Computed values

Formula & Symmetry & System & Functional & Remark & Result & experimental value \\
\hline
LaTaN2O & P4mm & - & BEEF-vdW & - & calculated VBM–CBM gap 0.8 eV & LaTaN2O (phase not stated): optical gap 2.0 eV (powder, diffuse reflectance onset) \\
BaSrPbF6 & Imm2 & +2% uniaxial strain along [100], other dimensions held & PET-OMat-S (machine-learned potential) & - & energy relative to the unstrained structure 2.072 meV/atom; σ (uniaxial, tension positive) 1.767 GPa & - \\
Y3Pt2AuIn3 & P-62m & - & PBEsol & - & lowest zone-center optical phonon frequency (negative if imaginary) 74.00 cm⁻¹ & - \\
Mo3WSe8 & Cm & - & MACE-MPA-0+D3(BJ) (machine-learned potential) & - & V/N 20 Å^3/atom & - \\
lonsdaleite (C) & - & - & AIREBO (force field) & - & V/N 6 Å^3/atom & volume 5.56 Å³/atom (diffraction) \\
PbBi2HfO6 & R3 & - & r2SCAN & - & V/N 16 Å^3/atom & - \\
KYbSe2 & P6_3/mmc & - & r2SCAN & - & V/N 28 Å^3/atom & KYbSe2 (R-3m): volume 27.68 Å³/atom (293 K, diffraction) \\
TiMnCrO6 & P312 & +2.4% shear strain between [0001] and [1-100] & HSE06 & not the ground state & magnetization M 0.6 μB per atom & - \\